DFT results

Within PBEsol, orthorhombic O4TiV [Cmmm, #65] is found to have a density of 4.488 g/cm3 and a mean nearest-neighbour distance of 1.920 Å.

orthorhombic Cu2La2O5 [Pbam, #55] ((100) biaxial strain, ε = +0.8%) was studied in PET-MAD-S 1.6 (machine-learned potential), where its total energy per atom referenced to zero strain equals 0.988 meV atom⁻¹ and its mean in-plane stress σ∥ (positive = tensile) equals 1.648 GPa.

orthorhombic Co3NiPt3Sn [Amm2, #38] was studied in r2SCAN, where its magnetization M equals 0.9 Bohr magnetons per atom.

rhombohedral HfO6PbSr2 [R3, #146] was studied in SevenNet-0 (machine-learned potential), where its lowest Γ-point phonon frequency excluding acoustic modes (imaginary reported as negative) equals 61.66 1/cm.

tetragonal GaNi6Ta [P4/mmm, #123] was studied in r2SCAN, where its volume equals 12 Å3/atom.

monoclinic HfNbO4 [C2/m, #12] was studied in r2SCAN, where its density equals 6.734 g/cm3, its mean nearest-neighbour distance equals 1.976 Å, its unit-cell edge length a equals 12.94 Å, its lattice constant b equals 3.984 Å, its c equals 6.749 Å and its conventional-cell β equals 108.0 degrees.

Pd7Hg [Fm-3m] was studied in PET-MAD-S 1.6 (machine-learned potential) (remark: without LO-TO splitting), where its top zone-centre optical mode equals 213 1/cm.

Within r2SCAN+D3(BJ), C3H6Cl6Si3 [P-1] (at 2 GPa) is found to have a unit-cell edge length a of 5.981 Å, a lattice constant b of 7.739 Å, a c of 12.03 Å, a density of 2.138 g/cm3, a mean nearest-neighbour distance of 1.536 Å and a shortest Si nearest-neighbour distance of 1.843 Å. Measurements on C3H6Cl6Si3 (P-1) find a = 6.269, b = 8.241, c = 12.869 Å (single crystal, 293 K, single-crystal X-ray diffraction, on the paper's own axes).

Within HSE06, monoclinic MgNi2O3 [C2/m, #12] is found to have a max. atomic spin moment ms of 1.741 Bohr magnetons.

Within r2SCAN, rhombohedral KRhS2 [R3m, #160] is found to have a c13 of 39.73 GPa, a c33 of 104.2 GPa, a c44 of 32.40 GPa, an isotropic Poisson ratio (VRH) of 0.274, a longitudinal sound velocity vl (polycrystalline) of 5.367 km s⁻¹ and a polycrystalline shear wave velocity of 2.995 km s⁻¹.

Within PBEsol, TiIr [P4/mmm] (-0.8% uniaxial strain along [110]) is found to have a theoretical E_gap of 0.0 eV. Measurements on unstrained TiIr (phase not stated) find a band gap of 0 eV (a metal, no gap).

Within r2SCAN, Mn2AgAl3 [P4/mmm] (-1.5% uniaxial strain along [001]) is found to have a theoretical E_gap of 0.0 eV.